Simulation summary

Q: What does DFT-r2SCAN give for AsINiPt (P3m1) (at 8 GPa)?
A: The N(E) within ~0.2 eV of E_F is 0.440 states/eV per atom and the average Fermi velocity is 4.455 10⁵ m/s.

Q: What does DFT (LDA) give for Ge₂MgSe₅Sn (P3m1)?
A: The average volume per atom is 22 Å^3/atom.

Task: estimate the PET-MAD-S 1.6+D3(BJ) (machine-learned potential) result for ordered Si₀.₅Ge₂.₅N₄ (Pm) (+0.75% biaxial strain in the (001) plane).
Answer: average volume per atom 12 Å^3/atom

Task: estimate the DFT-PBE result for ScCd3C (Pm-3m).
Answer: N(E) within ~0.2 eV of E_F 0.487 states/eV per atom

Task: estimate the DFT-PBEsol result for CaMn₂Sb₂ (P-3m1) (at 4 GPa).
Answer: largest on-site spin moment 3.408 μB
As measured, CaMn2Sb2 (trigonal CaAl2Si2-type, P-3m1) at ambient pressure has an ordered moment of 2.8 μB (for Mn, neutron diffraction).

Q: What does DFT-PBEsol give for LiMoTa₂ (Fm-3m)?
A: The theoretical density is 12.14 g/cm³, the ⟨d_NN⟩ is 2.743 Å, the a-axis length is 6.335 Å and the ⟨d_NN⟩ (Li site, 8-fold coordination) is 2.743 Å.

Q: What does DFT-PBEsol give for Ag₂BGaSi₂ (P-6m2)?
A: The ΔH_f is 0.6 eV atom⁻¹.

Task: estimate the DFT-r2SCAN result for La₃O₆Sc (Pm).
Answer: theoretical density 5.902 g/cm³, ⟨d_NN⟩ 2.251 Å, a-axis length 6.343 Å, unit-cell parameter b 3.921 Å, length of lattice vector c 6.344 Å and cell angle beta (conventional cell) 95.96 degrees

Task: estimate the DFT-PBEsol result for In₂N₄ScY (Pm) (+3% biaxial strain in the (001) plane).
Answer: calculated E_g^dir 1.089 eV

Task: estimate the PET-MAD-S 1.6 (machine-learned potential) result for VW2MoSi8 (P2/m) (+2% biaxial strain in the (010) plane).
Answer: average volume per atom 14 Å^3/atom

Task: estimate the PET-MAD-S 1.6 (machine-learned potential) result for ordered Si₀.₅Ge₀.₁₂₅Sn₀.₃₇₅ (Cm).
Answer: bulk modulus B 62 GPa

Task: estimate the HSE06@PBE result for AgBrClLi (P3m1) (+3% biaxial strain in the (10-10) plane, other dimensions held).
Answer: calculated E_g^dir 3.345 eV